DFT (r2SCAN) predicts that a random alloy of AgGa0.233In0.767O2 (R-3m) has an atomic volume of 14.1 Å³/atom.
r²SCAN+rVV10 predicts that Y2OCl3 (C2/m) has an atomic volume of 21.7 Å³/atom.
r²SCAN+U gives Sr3ScCrO6 (R-3c) an atomic volume of 13.5 Å³/atom.
DFT (r2SCAN) predicts that a substitutionally disordered alloy of Sc5Si0.75Sn2.25 (P63/mcm) has an atomic volume of 22.5 Å³/atom.
r²SCAN+U gives a substitutionally disordered alloy of LaGa0.875Ti0.125O3 (Pnma) an atomic volume of 11.9 Å³/atom.
DFT (r2SCAN) gives a random alloy of BeS0.246Se0.754 (F-43m) an atomic volume of 16.5 Å³/atom.
DFT (r2SCAN) gives a substitutionally disordered alloy of Gd3Bi0.25Sb0.75O3 (C2/m) an atomic volume of 19.4 Å³/atom.
DFT (r2SCAN) gives Cd2Si2AsP3 (C2) an atomic volume of 21.9 Å³/atom.
r²SCAN+U predicts that VO2 (Pbca) has an atomic volume of 10.3 Å³/atom. Measurements on VO2 (P21/c) find a volume of 9.84 Å³/atom (diffraction).
DFT (r2SCAN) gives a random alloy of Co2Fe0.5V0.5Al (Fm-3m) an atomic volume of 11.5 Å³/atom.
DFT (r2SCAN) gives a random alloy of Ti2AlC0.25N0.75 (P63/mmc) an atomic volume of 13.2 Å³/atom.
DFT (r2SCAN) gives La2NiCuGe4 (Amm2) an atomic volume of 19.7 Å³/atom.
DFT (r2SCAN) predicts that a random alloy of Cu2CdSi0.25Ge0.75S4 (Pmn21) has an atomic volume of 19.6 Å³/atom.
DFT (r2SCAN) predicts that a substitutionally disordered alloy of La1.5Y0.5O3 (Ia-3) has an atomic volume of 17.5 Å³/atom.
r²SCAN+rVV10 gives TaNb3S8 (R-3m) an atomic volume of 20.0 Å³/atom.
r²SCAN+rVV10 gives CdAs2 (I4122) an atomic volume of 24.9 Å³/atom.
DFT (r2SCAN) gives ThP2 (Pnma) an atomic volume of 22.0 Å³/atom.
DFT (r2SCAN) gives a substitutionally disordered alloy of Rh0.5Ir0.5O2 (P42/mnm) an atomic volume of 10.5 Å³/atom.
DFT (r2SCAN) gives a substitutionally disordered alloy of Lu2Ru1.75Sn0.25O7 (Fd-3m) an atomic volume of 11.7 Å³/atom.
r²SCAN+U gives a substitutionally disordered alloy of Mg1.25Ni0.75GeO4 (Fd-3m) an atomic volume of 10.0 Å³/atom.
DFT (r2SCAN) predicts that a substitutionally disordered alloy of Lu1.792Y0.208O3 (Ia-3) has an atomic volume of 14.0 Å³/atom.
r²SCAN+U predicts that NiTi2O5 (Cmcm) has an atomic volume of 11.3 Å³/atom.
DFT (r2SCAN) predicts that a substitutionally disordered alloy of Ba2Ta3.5Nb11.5O32 (R-3) has an atomic volume of 12.8 Å³/atom.
DFT (r2SCAN) predicts that a random alloy of GaP0.625As0.375 (P63mc) has an atomic volume of 21.1 Å³/atom.